Calculated properties

L12 TiPd3 in Pm-3m, Fe substituting for Ti, 1 in 8 | DFT-r2SCAN | degree of spin polarisation around EF: -19.37 % | net spin magnetic moment per cell: 4.68 μB | highest spin moment of any atom: 3.664 μB
FeCoGa in I4mm, (100) surface, 5.7 Å film | DFT-HSE06 (remark: doubtful) | degree of spin polarisation around EF: 3.82 %
Fe2Co, (001) film, ~12 Å thick ({110} of the parent cubic lattice), outermost Fe replaced by Mn | DFT-PBEsol | degree of spin polarisation around EF: 9.50 % | highest spin moment of any atom: 2.485 μB
Ca6VO8 in I4/mmm, neutral Ca interstitial, 30-atom cell | AM05 | degree of spin polarisation around EF: 99.40 % | net spin magnetic moment per cell: 4 μB | highest spin moment of any atom: 1.853 μB
Co2Cu5 in No. 166, (11-20) face, t_film = 5.0 Å | DFT-r2SCAN (remark: doubtful) | degree of spin polarisation around EF: -34.16 %
CoPd3 in No. 123, (110) face, t_film = 3.8 Å | DFT-PBEsol (remark: doubtful) | degree of spin polarisation around EF: -46.67 %
Fe7Ga3 in C2/m, (110) surface, 10.5 Å film | r2SCAN+rVV10 (remark: doubtful) | degree of spin polarisation around EF: -34.99 %
ZnV2O4 in No. 141 | DFT-r2SCAN (remark: not the ground state) | degree of spin polarisation around EF: 99.71 % | highest spin moment of any atom: 1.641 μB [measured: ordered moment 0.65 μB (for V, 1.8 K, neutron powder diffraction)]
Ta3NbV2C6 in No. 156, substitutional Mn impurity at the vanadium site (site 2 of 2), site fraction 1/8 | r2SCAN+rVV10 (remark: doubtful) | degree of spin polarisation around EF: 7.85 % | net spin magnetic moment per cell: 5.385 μB | highest spin moment of any atom: 2.832 μB
Cr2MoVN4 in P-6m2, Al substituting for Cr, 12.5% Al | r2SCAN+rVV10 (remark: doubtful: the run may have ended in a false, metastable or unconverged electronic or spin state) | degree of spin polarisation around EF: -21.22 % | highest spin moment of any atom: 2.382 μB
Ca2MgAg4Al3 in No. 115, substitutional Ti impurity at the Ca site, doped with 25% titanium | MS-PBEl (remark: doubtful: the run may have ended in a false, metastable or unconverged electronic or spin state) | degree of spin polarisation around EF: -0.15 % | net spin magnetic moment per cell: 0.137 μB | highest spin moment of any atom: 0.139 μB
MnFe3CoNi in P4mm, (110) surface, 3.5 Å film | DFT-HSE06 (remark: doubtful) | degree of spin polarisation around EF: -26.90 %
β-Cr2N in P-31m, Mn substituting for Cr, 1 in 18 | DFT-r2SCAN (remark: doubtful) | degree of spin polarisation around EF: -7.53 % | highest spin moment of any atom: 3.354 μB
Ta2CrS5Se in No. 8, substitutional Bi impurity at the Se site, site fraction 1/4 | HSE06+D3(BJ) (remark: doubtful: the average over energy may be far from the value at the Fermi level itself, and can even change the other way) | degree of spin polarisation around EF: -75.57 %
Rh2CuGe in No. 225, substitutional Fe impurity at the Rh site, site fraction 1/16 | r2SCAN+rVV10 | degree of spin polarisation around EF: -20.19 % | net spin magnetic moment per cell: 3.039 μB | highest spin moment of any atom: 3.015 μB
Y6CuBi2 in No. 157 | DFT-r2SCAN | degree of spin polarisation around EF: 8.88 % | highest spin moment of any atom: 0.550 μB
EuHg in Pm-3m, (110) surface, 5.4 Å film | DFT-PBEsol | degree of spin polarisation around EF: 41.49 % | highest spin moment of any atom: 6.920 μB
Mo4GaS8 in F-43m, Se substituting for S (3-fold site), 12.5% Se | DFT-r2SCAN | degree of spin polarisation around EF: -30.39 % | net spin magnetic moment per cell: 0.999 μB | highest spin moment of any atom: 0.204 μB
La2VIr4Si3 in No. 115, neutral native Ir interstitial, 30-site supercell | r2SCAN+D3(BJ) (remark: doubtful: the cells may be in different spin or electronic states, so their differences needn't come from the stated change) | degree of spin polarisation around EF: -1.15 % | net spin magnetic moment per cell: 1.441 μB
Mg13Mn in No. 12, (110) face, t_film = 14.2 Å | rMS-RPBEl (remark: not the ground state; doubtful) | degree of spin polarisation around EF: -9.56 %
TaVPd6 in No. 123 | DFT-HSE06 (remark: doubtful: the average over energy may be far from the value at the Fermi level itself, and can even change the other way) | degree of spin polarisation around EF: 51.65 %
CeNiGa6 in No. 123, neutral Ce-site vacancy, 32-site supercell | DFT-r2SCAN (remark: doubtful) | degree of spin polarisation around EF: 53.75 % | net spin magnetic moment per cell: 1.863 μB
ScCu2O4 in No. 15 | r2SCAN+D3(BJ)-ATM | degree of spin polarisation around EF: 89.42 % | highest spin moment of any atom: 0.349 μB
Fr2CuF6 in Fm-3m, neutral F interstitial, 36-atom cell | DFT-r2SCAN (remark: doubtful) | degree of spin polarisation around EF: 99.15 % | net spin magnetic moment per cell: 3 μB
Fe4Pd4Ni in No. 139, (001) face, t_film = 7.2 Å | DFT-r2SCAN (remark: doubtful) | degree of spin polarisation around EF: -77.34 %
Ni3In in P63/mmc, Rh substituting for In, 1 in 6 | DFT-HSE06 (remark: doubtful: the average over energy may be far from the value at the Fermi level itself, and can even change the other way) | degree of spin polarisation around EF: -14.51 %
Cr3GaC in No. 63, neutral N interstitial, 30-site supercell | DFT-PBEsol | degree of spin polarisation around EF: -0.13 %
VSn2 in P6222, (0001) surface, 4.9 Å film | DFT-PBEsol | degree of spin polarisation around EF: 38.36 % | highest spin moment of any atom: 2.456 μB
LaY2Fe8Ni in No. 160 | BEEF-vdW | degree of spin polarisation around EF: -53.39 % | highest spin moment of any atom: 2.495 μB
NiAu8 in I4/mmm, (001) surface, 4.0 Å film | DFT-PBEsol | degree of spin polarisation around EF: -53.79 % | highest spin moment of any atom: 0.504 μB
Ca3MgN in Pm-3m, Fe substituting for Mg, 1 in 8 | r2SCAN+rVV10 | degree of spin polarisation around EF: 2.33 % | net spin magnetic moment per cell: 3.793 μB | highest spin moment of any atom: 3.663 μB
TiCr3Te8 in No. 166 | DFT (LDA) (remark: doubtful: differences from other cells or methods may come from unequal k-meshes, smearings or other settings) | degree of spin polarisation around EF: 41.67 %